{"formula": "Zr3C4", "sg": "Immm, no. 71", "xc": "r2SCAN meta-GGA", "average volume per atom [Å³ per atom]": 12.4}
{"formula": "NiSb4Te7", "sg": "P-3m1, no. 164", "case": "under 8 GPa", "xc": "optPBE-vdW", "average volume per atom [Å³ per atom]": 26.8}
{"formula": "Mn3Pd5", "sg": "P4/mmm", "case": "spins ferromagnetic", "xc": "GGA-PBEsol", "average volume per atom [Å³ per atom]": 14.4}
{"formula": "Mn2CrMgB4", "sg": "Pmmm, no. 47", "xc": "rev-vdW-DF2", "average volume per atom [Å³ per atom]": 9.0}
{"formula": "TlSe-type In0.5Ga0.5Te", "xc": "TM", "average volume per atom [Å³ per atom]": 28.2}
{"formula": "Ag2SrSiTe4", "sg": "I222, no. 23", "xc": "PET-MAD-S 1.6 (machine-learned potential)", "average volume per atom [Å³ per atom]": 30.5}
{"formula": "In3Ca", "sg": "Pm-3m, no. 221", "xc": "MACE-MPA-0 (machine-learned potential)", "average volume per atom [Å³ per atom]": 26.5}
{"formula": "ZrCu2BeS4", "sg": "P1, no. 1", "xc": "HSE06 hybrid DFT", "average volume per atom [Å³ per atom]": 17.7}
{"formula": "C4H4O2", "sg": "P21, no. 4", "case": "under 0.5 GPa", "xc": "HSE06+D3", "average volume per atom [Å³ per atom]": 9.8, "observed": "C4H4O2 (P21) at ambient pressure: volume = 10.67 Å³/atom (226 K, diffraction)"}
{"formula": "Pb2HgMgP4", "sg": "I-4, no. 82", "xc": "MS-PBEl", "average volume per atom [Å³ per atom]": 27.1}
{"formula": "Ga5ZnRu4", "sg": "P4/mmm, no. 123", "xc": "HSE06 hybrid DFT", "average volume per atom [Å³ per atom]": 13.8}
{"formula": "Al6YLu", "sg": "P4/mmm, no. 123", "xc": "GGA-PBEsol", "average volume per atom [Å³ per atom]": 18.3}
{"formula": "OsKF6", "sg": "R-3, no. 148", "xc": "r2SCAN meta-GGA", "average volume per atom [Å³ per atom]": 14.5, "observed": "volume = 15.14 Å³/atom (diffraction)"}
{"formula": "K2TaAlO6", "sg": "Fm-3m", "xc": "HSE06 hybrid DFT", "average volume per atom [Å³ per atom]": 11.9}
{"formula": "MoAl", "sg": "C2/m, no. 12", "xc": "r2SCAN+SOC", "average volume per atom [Å³ per atom]": 15.2}
{"formula": "Bi2Sr2O7", "sg": "C2/m, no. 12", "xc": "SevenNet-0 (machine-learned potential)", "average volume per atom [Å³ per atom]": 20.3}